{"compound": "orthorhombic Ga5P2Bi3", "space_group": "Imm2", "system": "(100) biaxial strain, ε = -4.5%", "method": "WC", "theoretical band gap [eV]": 0.0}
{"compound": "Ti2VSnSe8", "space_group": "P-3m1", "method": "PBE+D3(BJ)", "lattice constant a [Å]": 3.566, "lattice constant c [Å]": 23.43, "density [g/cm³]": 5.772, "mean distance to the nearest neighbour [Å]": 2.576, "shortest distance from Se to its first shell of neighbours [Å]": 2.524, "longest distance from Se to its first shell of neighbours [Å]": 2.662}
{"compound": "Sn2GeSiO8", "space_group": "C2", "system": "+1.5% biaxial strain in the (100) plane, other dimensions held", "method": "GGA-PBEsol", "electron effective mass [electron masses]": 0.48}
{"compound": "cubic LiAu", "space_group": "Pm-3m", "system": "keeping the LiHg lattice", "method": "GGA-PBE", "density of states within about 0.2 eV of the Fermi level [states/eV per atom]": 0.221, "elastic constant C11 [GPa]": 13.48, "elastic constant C12 [GPa]": 18.41, "elastic constant C44 [GPa]": 20.44}
{"compound": "monoclinic W2Mo2S3Se5", "space_group": "Pm", "system": "(001) biaxial strain, ε = +1.2%", "method": "GFN1-xTB (tight binding)", "hole mass (harmonic mean over directions) [m_e]": 0.998, "energy relative to the unstrained cell [meV/atom]": 3.002, "mean in-plane stress, positive in tension [GPa]": 2.148}
{"compound": "orthorhombic ZrTiSi2", "space_group": "Pmn21", "system": "(010) biaxial strain, ε = +0.8%", "method": "GGA-PBE", "density of states within about 0.2 eV of the Fermi level [states/eV per atom]": 0.303, "energy relative to the unstrained cell [meV/atom]": 1.669, "mean in-plane stress, positive in tension [GPa]": 2.127}
{"compound": "trigonal Cd4Hg2SSe5", "space_group": "P3m1", "system": "+0.5% [0001] uniaxial strain", "method": "Stillinger-Weber (force field)", "volume [Å³ per atom]": 27}
{"compound": "MgMnF4", "space_group": "Cmmm", "system": "+2% uniaxial strain along [010]", "method": "LDA (VWN)", "magnetic moment [μB per atom]": 0.8}
{"compound": "L11 NiCu", "space_group": "R-3m", "method": "GGA-PBEsol", "density of states within about 0.2 eV of the Fermi level [states/eV per atom]": 0.863, "mean Fermi velocity [10⁵ m/s]": 3.463}
{"compound": "orthorhombic Gd3Pd2SiAs2", "space_group": "Cmcm", "method": "PBE+U", "formation energy [eV per atom]": -1.0}
{"compound": "orthorhombic ZrMoP2", "space_group": "Imm2", "system": "+1% [001] uniaxial strain", "method": "GGA-PBEsol", "lattice constant a [Å]": 3.238, "lattice constant b [Å]": 3.394, "lattice constant c [Å]": 11.66, "density [g/cm³]": 6.455, "mean distance to the nearest neighbour [Å]": 2.494, "shortest distance from P to its first shell of neighbours [Å]": 2.434}
{"compound": "wolframite-type ScTaO4", "method": "GGA-PBE", "remark": "doubtful", "hole mass (harmonic mean over directions) [m_e]": 3.235}
{"compound": "orthorhombic FeSe", "space_group": "Cmme", "system": "-1.5% [010] uniaxial strain", "measured": "FeSe (Cmme): a = 5.309, b = 5.331, c = 5.487 Å (50 K, neutron powder diffraction, on the paper's own axes); unstrained FeSe (P4/nmm): density = 6.7 g/cm³ (300 K)", "method": "rev-vdW-DF2", "lattice constant a [Å]": 5.087, "lattice constant b [Å]": 5.102, "lattice constant c [Å]": 5.607, "density [g/cm³]": 6.154, "mean distance to the nearest neighbour [Å]": 2.329, "shortest distance from Fe to its first shell of neighbours [Å]": 2.329}
{"compound": "orthorhombic CoAgGe2", "space_group": "Pmn21", "system": "pressure: 4.5 GPa", "method": "GGA-PBEsol", "longest distance from Ag to its first shell of neighbours [Å]": 2.809, "change in volume [%]": -3.331}
{"compound": "tetragonal SrCdO2", "space_group": "P4/mmm", "system": "keeping the SrFeO2 lattice", "method": "GGA-PBEsol", "density of states within about 0.2 eV of the Fermi level [states/eV per atom]": 0.160, "mean Fermi velocity [10⁵ m/s]": 6.889, "shear modulus (Hill average) [GPa]": 76.99, "Young's modulus (Hill average) [GPa]": 207.0, "elastic constant C11 [GPa]": 670.7, "elastic constant C12 [GPa]": 250.9}
{"compound": "Ru2RhNiAl4", "space_group": "R-3m", "system": "-2% uniaxial strain along [0001]", "method": "GGA-PBE", "volume [Å³ per atom]": 13}